Computed values

Rb2TlI3 (space group Immm), +1.5% biaxial strain in the (001) plane
functional: evGW0@r2SCAN
calculated energy band gap: 5.70 eV

InAl4N5 (space group R-3m)
functional: DFT-HSE06
calculated energy band gap: 4.25 eV
measured: Al0.8In0.2N (alloy, P63mc): band gap 4.44 eV (film, in the basal plane, 300 K, spectroscopic ellipsometry)

ordered In0.4Al0.6P (space group I-4m2), at 1 GPa
functional: DFT-HSE06
calculated energy band gap: 2.22 eV

Ta2O5 (space group Cmmm), at 3 GPa
functional: DFT-HSE06
calculated energy band gap: 3.71 eV
measured: Ta2O5 (phase not stated) at ambient pressure: band gap 3.9 eV

BeGaAlSe4 (space group I-4)
functional: BEEF-vdW
calculated energy band gap: 1.72 eV

AgZn2AlSe3S (space group Cm)
functional: GW (G₀W₀@r2SCAN)
calculated energy band gap: 2.61 eV

Sr2CaPbTe4 (space group P2/m)
functional: DFT (LDA)
calculated energy band gap: 1.99 eV

LaSc5O9 (space group Cm), -0.8% uniaxial strain along [010]
functional: CAM-B3LYP+SOC
calculated energy band gap: 7.91 eV

Co2Sn3Pb (space group Fmm2), at 8 GPa
functional: DFT-HSE06
calculated energy band gap: 0.00 eV

ordered In0.25Al0.75N (space group P3m1), +2.4% biaxial strain in the (0001) plane, other dimensions held
functional: TASK
calculated energy band gap: 2.44 eV

Sc6As2PSe3 (space group C2/m)
functional: HISS+SOC
calculated energy band gap: 0.00 eV

ordered Cd0.5Zn0.5Te (space group Pmm2), +2% biaxial strain in the (001) plane, other dimensions held
functional: GW (G₀W₀@r2SCAN)
calculated energy band gap: 1.74 eV

In2GeTe (space group I-42d), +1.6% biaxial strain in the (001) plane
functional: HISS
calculated energy band gap: 0.69 eV

LuScSe2 (space group R3m)
functional: DFT-HSE06
calculated energy band gap: 0.00 eV

c-BN
functional: rSCAN
calculated energy band gap: 5.01 eV
measured: band gap 6.2 eV (zinc blende, soft x-ray emission spectroscopy)

AlGaTe3 (space group Cc), +2% biaxial strain in the (100) plane, other dimensions held
functional: DFT-r2SCAN
calculated energy band gap: 0.79 eV

ordered Ba0.5Ca0.5AgTeF (space group P4mm)
functional: WC
calculated energy band gap: 1.20 eV

YRu2SiP (space group I4mm)
functional: DFT-r2SCAN
calculated energy band gap: 0.00 eV

Mg2C3 (space group C2/m)
functional: DFT-PBEsol
calculated energy band gap: 1.69 eV

ordered Hg0.5Zn0.5S (space group Pna21)
functional: DD-r2SCANH
calculated energy band gap: 1.98 eV

MgCd2Zn2Te5 (space group I-4m2)
functional: mBJ
calculated energy band gap: 2.22 eV

orthorhombic Cu2ZnSiS4, +1.5% uniaxial strain along [001]
functional: RS-DDH
calculated energy band gap: 2.64 eV
measured: unstrained Cu2ZnSiS4 (orthorhombic, wurtzite-derived, Pmn21): band gap 2.94 eV

AlRh2Si (space group P4/mmm)
functional: HSE12s
calculated energy band gap: 0.00 eV

ordered Mg0.8Zn0.2Se (space group R3m), +3% uniaxial strain along [1-100]
functional: HISS
calculated energy band gap: 3.26 eV